DFT results

Compound & Symmetry & Case & Method & Atomic volume [A^3/atom] & measured \\
\hline
ZrNi$_6$Si$_6$ & #191 & - & DFT (r2SCAN) & 12.1 & - \\
antifluorite K2PtCl6 & Fm-3m & - & PET-MAD-S 1.6 (machine-learned potential) & 26.2 & volume = 24.95 Å³/atom (8 K, diffraction) \\
CsRbPtCl$_6$ & #216 & - & DFT (r2SCAN) & 29.1 & - \\
MgCd$_3$Zn$_2$S$_6$ & #156 & uniaxial [1$\bar{1}$00] strain of +1.5% & PET-OMat-S (machine-learned potential) & 23.7 & - \\
Ge2Si & I-4m2 & +2% biaxial strain in the (001) plane & MACE-MPA-0 (machine-learned potential) & 22.6 & - \\
Ta$_2$Ag & #164 & - & DFT (PBE) & 18.3 & - \\
RuCoNi & #107 & - & DFT (PBE) & 11.9 & - \\
FeCoPtNi & #47 & under biaxial strain of +0.8% in the (001) plane & PW91 & 12.6 & - \\
MoNbTi$_2$O$_8$ & #12 & - & DFT (PBEsol) & 10.9 & - \\
TlBiMo2O6 & Pmm2 & - & rev-vdW-DF2 & 13.1 & - \\
Nb$_2$Ru$_3$Co$_3$ & #115 & uniaxial [100] strain of -0.5% & DFT (PBEsol) & 12.9 & - \\
KBaI$_3$ & #148 & - & DFT (PBE) & 53.9 & - \\
CoNiRuSi$_6$ & #44 & - & PET-OMat-S (machine-learned potential) & 13.8 & - \\
KTaO3 & Pm-3m & -1.5% uniaxial strain along [110] & DFT (PBEsol) & 12.6 & unstrained KTaO3 (Pm-3m): volume = 12.69 Å³/atom (298 K, diffraction) \\
tin disulfide & #194 & - & PBE+D3(BJ) & 22.1 & - \\
ScIn2GaO6 & R3 & -2.4% biaxial strain in the (0001) plane & DFT (PBE) & 11.8 & - \\
Na$_4$AgF$_3$Br$_2$ & #71 & uniaxial [010] strain of +1% & DFT (PBEsol) & 18.4 & - \\
Li$_2$NbPO$_6$ & #146 & - & DFT (PBE) & 10.0 & - \\
ScBiAl$_2$O$_6$ & #121 & at 5 gigapascals & CHGNet 0.3.0 (machine-learned potential) & 10.0 & - \\
AlGa$_3$N$_2$P$_2$ & #156 & - & DFT (PBEsol) & 15.5 & - \\
CuPt-ordered Ga$_2$PAs & - & uniaxial [0001] strain of +3% & DFT (PBEsol) & 22.2 & - \\
AlB2N3 & P3m1 & - & rVV10 & 9.1 & - \\
LiOsCa2O6 & Fm-3m & at 6 GPa & PET-OMAD-S (machine-learned potential) & 10.5 & - \\
NbSiC$_2$ & #160 & - & DFT (PBEsol) & 12.1 & - \\